{"formula": "CrPdPt", "sg": "P4mm", "xc": "PBE", "E_form [eV atom⁻¹]": -0.2}
{"formula": "ScZrCoSi2", "sg": "C2/m", "xc": "r2SCAN", "volume per atom [Å³ per atom]": 16}
{"formula": "tetragonal BeP2O6 (beryllium metaphosphate)", "sg": "I-42d, no. 122", "measured": "BeP2O6 (P21/c): volume = 11.51 Å³/atom (diffraction)", "xc": "r2SCAN", "volume per atom [Å³ per atom]": 12}
{"formula": "tetragonal K2LiFeF6", "sg": "P4/mmm, no. 123", "xc": "r²SCAN+U", "volume per atom [Å³ per atom]": 13}
{"formula": "orthorhombic Cs2PdP2", "sg": "Cmcm, no. 63", "xc": "HSE06", "theoretical energy gap [eV]": 1.5}
{"formula": "CaC3", "sg": "R-3m", "xc": "r²SCAN+rVV10", "total magnetic moment per atom [μB per atom]": 0.0}
{"formula": "rhombohedral La3RhTe4", "sg": "R3m, no. 160", "xc": "PBE", "E_form [eV atom⁻¹]": -1.4}
{"formula": "tetragonal yttrium oxychloride", "sg": "P4/nmm, no. 129", "measured": "formation enthalpy = -1020 kJ/mol (powder, 298 K, oxide melt drop solution calorimetry)", "xc": "r2SCAN", "E_form [eV atom⁻¹]": -3.4}
{"formula": "triclinic MgB2O4 (magnesium metaborate)", "sg": "P-1, no. 2", "xc": "r²SCAN+rVV10", "E_form [eV atom⁻¹]": -2.7}
{"formula": "TaMoO4", "sg": "P21/c", "xc": "r²SCAN+U", "theoretical energy gap [eV]": 1.7}
{"formula": "LuVO4", "sg": "P4/nbm", "measured": "LuVO4 (I41/amd): volume = 12.80 Å³/atom (298 K, diffraction)", "xc": "r2SCAN", "volume per atom [Å³ per atom]": 11}
{"formula": "orthorhombic CdSnSeBr2", "sg": "Cmcm, no. 63", "case": "gap: G0W0, wavelength: 589, thickness: 500", "xc": "r²SCAN+rVV10 with independent particles and G0W0's gap, at long wavelengths", "independent-particle refractive index in the long-wavelength limit": 2.40, "static birefringence Δn (IPA)": 0.078}
{"formula": "monoclinic CuNi3O4", "sg": "C2/m, no. 12", "xc": "r2SCAN", "maximum local magnetic moment [μB]": 1.57, "spontaneous magnetization [T]": 0.00, "FM stabilisation energy against the most favourable competing order [meV per magnetic atom]": -77}
{"formula": "orthorhombic BaCeO3 (barium cerate)", "sg": "Imma, no. 74", "xc": "r2SCAN", "rigidity modulus [GPa]": 49, "E-modulus [GPa]": 129}
{"formula": "tetragonal K2HgSnPo4", "sg": "I-42m, no. 121", "xc": "r²SCAN+rVV10", "volume per atom [Å³ per atom]": 36}
{"formula": "T-yttrium niobate", "measured": "YNbO4 (C2/c): volume = 12.36 Å³/atom (diffraction)", "xc": "r2SCAN", "volume per atom [Å³ per atom]": 12}
{"formula": "B2 YMg", "sg": "Pm-3m", "case": "(210) surface", "xc": "r2SCAN", "vacuum work function [eV]": 3.3}
{"formula": "tetragonal CsAlTe2", "sg": "I-4m2, no. 119", "xc": "PBE", "E_form [eV atom⁻¹]": -0.8}
{"formula": "tetragonal Ba2TaO3N", "sg": "P4/nmm, no. 129", "xc": "PBE", "volume per atom [Å³ per atom]": 17}
{"formula": "Heusler Rh2MnAl", "xc": "r2SCAN", "theoretical energy gap [eV]": 0.0}
{"formula": "RbGe2Br5", "sg": "Ama2", "xc": "r²SCAN+rVV10", "volume per atom [Å³ per atom]": 32}
{"formula": "tetragonal Cu2HgI4 (copper mercury iodide)", "sg": "I-42m, no. 121", "measured": "Cu2HgI4 (α, tetragonal): density = 6.116 g/cm³", "xc": "r²SCAN+rVV10", "density [g/cm3]": 6.15, "ΔE vs. competing phases [meV/atom]": 8, "cohesive energy [eV atom⁻¹]": 2.36}
{"formula": "tetragonal PON (phosphorus oxynitride)", "sg": "I-4m2, no. 119", "xc": "HSE06", "theoretical Eg^dir [eV]": 6.79}
{"formula": "rhombohedral Pt6Al7Si2", "sg": "R-3, no. 148", "xc": "the learned potential PET-MAD, at its own relaxed structure and not DFT's", "volume after relaxation with a machine learning potential [Å³ per atom]": 15.79, "formation energy from a machine learning potential at its own optimized geometries [eV atom⁻¹]": -0.924, "formation energy with respect to competing phases, with relaxations and energies from the same ML interatomic potential [meV/atom]": 50}
{"formula": "hexagonal BaRhSn", "sg": "P63/mmc, no. 194", "xc": "r2SCAN", "total magnetic moment per atom [μB per atom]": 0.0}
{"formula": "monoclinic Lu3SbF12", "sg": "Pm, no. 6", "xc": "r2SCAN", "theoretical Eg^dir [eV]": 5.89}
{"formula": "EuPdGa2", "sg": "Cmcm", "xc": "r2SCAN", "density [g/cm3]": 8.15, "ΔE vs. competing phases [meV/atom]": 34, "cohesive energy [eV atom⁻¹]": 3.70, "N(EF) [per eV per atom]": 0.75}
{"formula": "orthorhombic MoCoP", "sg": "Pnma, no. 62", "xc": "r2SCAN", "E_form [eV atom⁻¹]": -0.6}
{"formula": "Mg4Mo3O13", "sg": "P-43m", "xc": "PBE", "volume per atom [Å³ per atom]": 31}
{"formula": "triclinic CuMn2F6", "sg": "P1, no. 1", "xc": "r²SCAN+U", "theoretical energy gap [eV]": 0.9}
{"formula": "tetragonal Cr3V2O10", "sg": "P42/mnm, no. 136", "xc": "r²SCAN+U", "maximum local magnetic moment [μB]": 2.20, "spontaneous magnetization [T]": 0.64, "absolute DOS spin polarization at EF [%]": 100, "FM stabilisation energy against the most favourable competing order [meV per magnetic atom]": 6.7}
{"formula": "trigonal Fe2IrH", "sg": "P-3m1, no. 164", "xc": "r²SCAN with spin-orbit coupling in second variation", "orbital magnetic moment of the most magnetic atom (r2SCAN) [μB]": 0.087}